DFT results

[DFT (PBEsol)] hexagonal Cu3 Hf1 in P63/mmc: volume = 14.0 Å³/atom
[PET-OMAD-S (machine-learned potential)] monoclinic ordered InP0.875As0.125 in Cm: bulk modulus = 56 GPa
[r2SCAN meta-GGA] monoclinic Cl2 Mn1 in C2/m: net magnetic moment = 0.00 μB/atom
[DFT (PBE)] cubic Mn3 N1 Zn1 in Pm-3m (remark: not the ground state): volume = 10.8 Å³/atom; vs observed: volume 11.88 Å³/atom (diffraction)
[DFT (PBEsol)] orthorhombic ordered Sn0.3125Ge0.6875 in Pmm2: volume = 26.4 Å³/atom
[GFN1-xTB (tight binding)] Mo1 S1 Se1, 2D sheet, +1% in-plane biaxial strain: energy relative to the unstrained cell = 1.974 meV/atom, mean in-plane stress, positive in tension = 0.971 N/m
[HSE06@PBE] Zn2InAl3O8 in R-3m: computed smallest direct gap = 4.698 eV
[DFT (PBE)] cubic perovskite KNiF3 in Pm-3m, -1.5% biaxial strain in the (001) plane: density = 3.921 g/cm³, mean distance to the nearest neighbour = 2.175 Å, shortest distance from K to its first shell of neighbours = 2.827 Å, longest distance from K to its first shell of neighbours = 2.863 Å, strain normal to the (001) plane = 0.987 %; vs observed: unstrained KNiF3 (perovskite, Pm-3m): density 3.99 g/cm³
[r2SCAN meta-GGA] H2 Ni1 O2, 2D sheet: ionization energy = 2.85 eV
[PBEsol+D3] trigonal Al2 As2 Ga1 P1 in P3m1, uniaxial strain ∥ [0001]: -1.5%: volume = 21.6 Å³/atom
[HSE06 hybrid DFT] W2S3Se, sheet: computed smallest direct gap = 2.374 eV
[DFT (PBE)] SiO2 in Fd-3m, +1.2% uniaxial strain along [001]: energy relative to the unstrained cell = 0.608 meV/atom, uniaxial stress, positive in tension = 0.930 GPa
[PET-OMAD-S (machine-learned potential)] Ba3Si2 in P43212: bulk modulus = 31 GPa
[GW (G0W0 from LDA)] rhombohedral BaTiO3 in R3m, under biaxial strain of +4.5% in the (0001) plane, other dimensions fixed: computed smallest direct gap = 4.951 eV; vs observed: unstrained BaTiO3 (tetragonal, P4mm): smallest direct gap 3.05 eV (single crystal, 298 K, from k^2 extrapolation, optical absorption edge)
[B3LYP] ScBa2NbO6 in P4/mmm: computed band gap = 2.05 eV
[PET-OMAD-S (machine-learned potential)] TaNbN in P3m1: volume = 13.2 Å³/atom
[DFT (PBEsol)] tetragonal ordered CeTe0.5S0.5 in P4/mmm: formation energy = -1.53 eV/atom
[GFN1-xTB (tight binding)] monoclinic C1 Ge3 Si4 in Pm, +3.6% [001] uniaxial strain, lateral dimensions fixed: energy relative to the unstrained cell = 13.73 meV/atom, uniaxial stress, positive in tension = 5.811 GPa
[HSE06@PBE] Sr2ZnWO6 in Fm-3m, at 4 GPa: computed band gap = 4.83 eV
[r2SCAN meta-GGA] B2 CoAl in Pm-3m, at the lattice parameters of CoFe: bulk modulus = 181 GPa; vs observed: unstrained CoAl (Pm-3m): bulk modulus 162 GPa
[MS2] tetragonal Sc2 Se2 Te1 in I-4m2, at the lattice parameters of Y2Se2Te: computed band gap = 0.54 eV
[MACE-MPA-0+D3(BJ) (machine-learned potential)] trigonal ordered Hg0.5Zn0.5Se in P3m1: volume = 26.0 Å³/atom
[DFT (PBE)] tetragonal Cd1 Se2 Sn1 in P4/mmm, uniaxial strain ∥ [001]: -1.2% (remark: doubtful): mean Fermi velocity = 6.794 10⁵ m/s
[DFT (PBEsol)] Cu3Cl2Br in I4/mmm: lowest optical phonon at the zone centre (negative if imaginary) = -50.59 cm⁻¹, mean electronic relative permittivity = 7.694, long-wavelength refractive index (mean over directions) = 2.774